First-principles data

- Nb2Ta2CN2 [Imm2]: HSE03 calculated band gap 0.00 eV
- rhombohedral TlSbF6 [R-3, No. 148]: DD-RSH-CAM calculated band gap 7.82 eV
- rhombohedral SnMgPb2Te4 [R-3m, No. 166]: PBE0 calculated band gap 1.25 eV
- In2GaAl2Sb5 [I-4m2]: DFT-LDA calculated band gap 0.39 eV
- In2Al3Sb5 [R3m]: HSE calculated band gap 1.25 eV
- tetragonal Mo4C3 [I4/mmm, No. 139]: HSE calculated band gap 0.00 eV
- orthorhombic CaSrBa2Se4 [Cmmm, No. 65]: PBEsol0+SOC calculated band gap 3.24 eV
- Ba2PtAgN [P4/mmm]: HSE calculated band gap 0.00 eV
- SnSSe [P21/m]: evGW0@r2SCAN calculated band gap 1.70 eV; vs lab value: SnSSe (alloy, P-3m1): band gap 1.59 eV (nanostructure, diffuse reflectance)
- orthorhombic V5Hf [Cmmm, No. 65], on the lattice of NbV5: BLYP calculated band gap 0.00 eV
- layered hexagonal MoMgN2, -2% uniaxial strain along [0001]: TM calculated band gap 0.63 eV
- Pb2SnBr6 [R-3m], at 3 GPa: RS-DDH calculated band gap 3.04 eV
- CsIrSe2 [P-3m1], on the lattice of CsIrS2: GGA-PBEsol calculated band gap 0.86 eV
- cubic TaZr3C [Pm-3m, No. 221], on the lattice of Ti3TaC: HISS calculated band gap 0.00 eV
- hexagonal Zn4HfAg [P6/mmm, No. 191]: rMS-RPBEl calculated band gap 0.00 eV
- Ga3NAs2 [Pmm2]: GGA-PBEsol calculated band gap 0.00 eV
- Zn3Se2Te [P3m1]: LC-ωPBE calculated band gap 6.10 eV
- KAgO [P4/nmm]: WC calculated band gap 0.00 eV
- W2IrRu [P4/mmm]: DFT-LDA calculated band gap 0.00 eV
- BaGeAs2O8 [C2/m], -2% biaxial strain in the (001) plane: evGW@r2SCAN calculated band gap 6.97 eV
- tetragonal PtLaAs [I4_1md, No. 109]: MS-PBEl calculated band gap 0.00 eV
- HfNi2Si2 [I4/mmm], at 20 GPa: HSEsol calculated band gap 0.00 eV
- orthorhombic Mo4WTa [Cmmm, No. 65]: HSE12s calculated band gap 0.00 eV
- orthorhombic Au2Pt [Cmcm, No. 63]: HSE calculated band gap 0.00 eV
- monoclinic Mo3S4Se2 [Cm, No. 8], on the lattice of Hf3S4Se2: r²SCAN calculated band gap 0.00 eV
- tetragonal Co2VNbTi8 [I4/mmm, No. 139], +2% biaxial strain in the (001) plane: HSEsol+SOC calculated band gap 0.00 eV
- L21 AlCu2Ti, +3% uniaxial strain along [110]: HSE calculated band gap 0.00 eV
- orthorhombic SiGeCl4 [Pmn2_1, No. 31], +3% biaxial strain in the (100) plane: r²SCAN calculated band gap 2.26 eV
- hexagonal GaZn2Rh [P6_3/mmc, No. 194]: r²SCAN calculated band gap 0.00 eV
- tetragonal Zn4Au2Pt3Rh3 [I4/mmm, No. 139], -1.6% uniaxial strain along [001]: HSE calculated band gap 0.00 eV
- tetragonal In2Ba3O6 [I4/mmm, No. 139], -1% biaxial strain in the (110) plane: HSE calculated band gap 2.11 eV; vs lab value: unstrained In2Ba3O6 (tetragonal, I4/mmm): band gap 2.8 eV (powder)
- trigonal SnCa2Se3 [P-3m1, No. 164]: WC calculated band gap 1.20 eV